compound & space group & case & functional & remark & result & expt. \\
\hline
ScNbSi(100) surface & I4/mmm, tetragonal & 7.7 Å thick film & mBEEF & - & electronic DOS in a window of about ±0.2 eV centered on the Fermi energy 1.029 states/eV per atom & - \\
Y2Ge5 & Pmmn & (100) surface, 9.7 Å film & HSE06 & - & electronic DOS in a window of about ±0.2 eV centered on the Fermi energy 0.354 states/eV per atom & - \\
Ni₂AlO₄ & I4₁/amd, tetragonal & Zn substituting for Al, 1 out of 4 & r2SCAN & - & electronic DOS in a window of about ±0.4 eV centered on the Fermi energy 0.385 states/eV per atom; spin polarization around the Fermi energy 96.32 %; net magnetic moment of the simulation cell (spin only) 11 μB; maximum site-projected spin moment 1.306 μB & - \\
Fe₄Ir₇Ni & P3̄m1, trigonal & Zn substituting for Fe (site 2 of 2), 6.25% Zn substitution & r2SCAN & - & electronic DOS in a window of about ±0.4 eV centered on the Fermi energy 0.901 states/eV per atom; spin polarization around the Fermi energy -15.71 %; net magnetic moment of the simulation cell (spin only) 53.61 μB; maximum site-projected spin moment 3.191 μB & - \\
TaMn5 & Cmmm & - & PET-OMat-S (machine-learned potential) & - & B_0 154 GPa & - \\
AlB2-type YB2 & P6/mmm & V substituting for Y, 1 in 8 & PBEsol & - & substitution energy E_sub 0.43 eV & - \\
Mn2Ru2Rh2SiGe & P-4m2 & - & PET-OMat-S (machine-learned potential) & - & mean atomic volume 13.5 Å³ per atom & - \\
stannite-type Cu₂HgSnTe₄ & - & - & PBE0 & - & theoretical widest gap in the density of states around E_F 0.981 eV; theoretical HOMO-LUMO energy gap ΔE_HL 0.981 eV & - \\
SbSe₂ & - & Bi substituting for Sb in a sheet, 1 out of 12 & r2SCAN+rVV10 & - & work function Φ 5.48 eV & - \\
wurtzite CdSe & P63mc & (10-10) surface, 7.5 Å film & PBEsol & - & IP 5.70 eV & CdSe (P63mc): ionisation energy = 6.6 eV (photoemission threshold) \\
IrPdGe₂ & Pmn2₁, orthorhombic & - & r2SCAN & - & electronic DOS in a window of about ±0.4 eV centered on the Fermi energy 0.212 states/eV per atom; VRH shear modulus G 80.73 GPa; Hill Young's modulus E_H 208.9 GPa; Poisson's ratio (Voigt–Reuss–Hill average) 0.294; longitudinal wave velocity of the polycrystalline aggregate 4.868 km s⁻¹; isotropic aggregate V_S 2.629 km s⁻¹ & - \\
Ti2SnN & R3m & (11-20) surface, 7.7 Å film & HSE12s & doubtful: it includes the strain energy of another functional's geometry & surface energy σ 1.47 J m⁻² & - \\
LaZr₂Ga₂(100) surface & I4/mmm, tetragonal & 6.4 Å thick film & r2SCAN & - & theoretical bandgap 0.00 eV & - \\
NaRuBi₂O₆(001) surface & P2₁/c, monoclinic & 8.0 Å thick film & r2SCAN & not the ground state & total magnetic moment per atom 0.30 μB per atom & - \\
NaCr3O8 & C2/m & N substituting for O (site 3 of 3), 1 in 24 & PBEsol & - & net magnetic moment of the simulation cell (spin only) 8 μB; maximum site-projected spin moment 2.094 μB & - \\
HoSF(100) surface & P4/nmm, tetragonal & 3.7 Å thick film & PBEsol & - & maximum site-projected spin moment 3.781 μB & - \\